{"formula": "Sr2CaWO6", "sg": "P21/c", "expt.": "optical gap = 3.6 eV (at room temperature, from the onset of optical absorption)", "xc": "HSE06 hybrid DFT", "calculated smallest direct gap [eV]": 4.70}
{"formula": "Rb2PO3", "sg": "C2/m", "xc": "HSE06 hybrid DFT", "calculated smallest direct gap [eV]": 5.85}
{"formula": "Li2Tl2GeTe4", "sg": "Ibam", "xc": "r2SCAN+rVV10", "calculated smallest direct gap [eV]": 0.96}
{"formula": "Ag2S", "sg": "Cmcm", "expt.": "Ag2S (P21/c): band gap = 1.0 eV (diffuse reflectance spectroscopy); Ag2S (acanthite, P21/c): density = 7.24 g/cm³", "xc": "HSEsol", "calculated smallest direct gap [eV]": 1.98, "volumetric mass density [g/cm3]": 6.71}
{"formula": "OsSbTe", "sg": "P21/c", "xc": "HSE06 hybrid DFT", "calculated smallest direct gap [eV]": 1.78}
{"formula": "KLiZn3O4", "sg": "Cm", "xc": "r2SCAN meta-GGA", "calculated smallest direct gap [eV]": 2.16}
{"formula": "Mn2CrO4", "sg": "C2/c", "xc": "HSE06 hybrid DFT", "calculated smallest direct gap [eV]": 2.73}
{"formula": "Ba2CuO2Cl", "sg": "R-3m", "xc": "HSE06 hybrid DFT", "calculated smallest direct gap [eV]": 3.95, "volumetric mass density [g/cm3]": 4.47, "formation energy with respect to competing phases [meV per atom]": -71}
{"formula": "YbPSe3", "sg": "R-3", "xc": "HSE06 hybrid DFT", "calculated smallest direct gap [eV]": 1.39}
{"formula": "TiSnO4", "sg": "Cmm2", "xc": "HSE06 hybrid DFT", "calculated smallest direct gap [eV]": 3.61}
{"formula": "CaY2O4", "sg": "Fd-3m", "xc": "PBE0", "calculated smallest direct gap [eV]": 6.65, "volumetric mass density [g/cm3]": 4.25, "formation energy with respect to competing phases [meV per atom]": 45}
{"formula": "GdH2Cl", "sg": "R-3m", "xc": "HSE06 hybrid DFT", "calculated smallest direct gap [eV]": 2.87, "calculated E_gap with SO coupling [eV]": 2.54}
{"formula": "reedmergnerite (NaSi3BO8)", "xc": "HSE06 hybrid DFT", "calculated smallest direct gap [eV]": 7.28}
{"formula": "Zn2SnGeN4", "sg": "Pc", "xc": "HSE06 hybrid DFT", "calculated smallest direct gap [eV]": 2.23, "volumetric mass density [g/cm3]": 6.34, "formation energy with respect to competing phases [meV per atom]": 17}
{"formula": "Sr3GeO5", "sg": "I4cm", "xc": "r2SCAN meta-GGA", "calculated smallest direct gap [eV]": 3.48}
{"formula": "SrZnSbF", "sg": "P4/nmm", "xc": "HSE06 hybrid DFT", "calculated smallest direct gap [eV]": 0.56}